Compound  Space group  Functional  Enthalpy of formation [eV per atom]  measured
Sn₂Nb₂O₇  I4₁, tetragonal  r2SCAN  -2.26  -
K₂ZnCl₄  Pnma, orthorhombic  r2SCAN+rVV10  -1.96  -
BeCo₂O₄  Fd-3m, cubic  r2SCAN+U  -1.73  -
Ca₂Pd₂NH  Pmmm, orthorhombic  r2SCAN  -0.65  -
NaMgCl3  R-3  PBEsol  -1.90  -
PbLaTe2I  Pmm2  HSE06+D3  -1.19  -
altaite (PbTe)  -  r2SCAN+rVV10  -0.49  formation enthalpy -70.2 kJ/mol (NaCl type (B1), 298 K)
Pt5TlAs  P4/mmm  r2SCAN  -0.18  -
LaOS  Cmce, orthorhombic  r2SCAN  -2.90  -
YbRh₆P₄  P-6m2, hexagonal  r2SCAN  -0.95  -
Na₄Zr₃S₁₄  C2/c, monoclinic  r2SCAN+rVV10  -1.17  -
Hg3Zn2(PO4)2  P21/c  r2SCAN+rVV10  -1.73  -
LiNi3O4  I4/mmm  r2SCAN+U  -1.33  -
α-YAl₃  -  r2SCAN+rVV10  -0.47  formation enthalpy -186 kJ/mol (give or take 0.019, at 298 K, by high-temperature Calvet calorimetry)
CaPd2P2  I4/mmm  r2SCAN  -0.93  -
Th2N2Te  I4/mmm  r2SCAN  -2.08  -
K₃LiFeH₆  R-3m, rhombohedral  r2SCAN  -0.21  -
NaAsSe₂  P2/c, monoclinic  r2SCAN  -0.58  -
La₂Ni₂Te  P-6m2, hexagonal  r2SCAN  -0.86  -
YIrP  P6₃/mmc, hexagonal  r2SCAN  -1.32  -
CuIn₃  Cmcm, orthorhombic  r2SCAN  -0.01  -
MgHfOs₂  Fm-3m, cubic  PBEsol  -0.05  -
Ca₃PbSe  Pm-3m, cubic  r2SCAN+rVV10  -1.10  -
Na₂BeTiO₄  I-4, tetragonal  r2SCAN  -2.68  -
CaLa₃Sb₄  Pm-3m, cubic  r2SCAN  -1.35  -
La₄Te₃  I-43d, cubic  r2SCAN+rVV10  -1.55  -
ThIrSi  I4₁md, tetragonal  r2SCAN+rVV10  -1.07  -
La₂GaAl₂Sn  Imm2, orthorhombic  r2SCAN  -0.71  -
GaBr₃  P6₃/mmc, hexagonal  r2SCAN+D4  -0.64  GaBr3 (phase not stated): formation enthalpy -386.6 kJ/mol (298 K)
SrNi₃Cd₅  I4mm, tetragonal  r2SCAN  -0.04  -
NaBN  Pma2, orthorhombic  r2SCAN+rVV10  -0.86  -
Na₂SO₄  I-42m, tetragonal  r2SCAN  -1.93  Na2SO4 (orthorhombic, Fddd): formation enthalpy -1387.1 kJ/mol (298 K)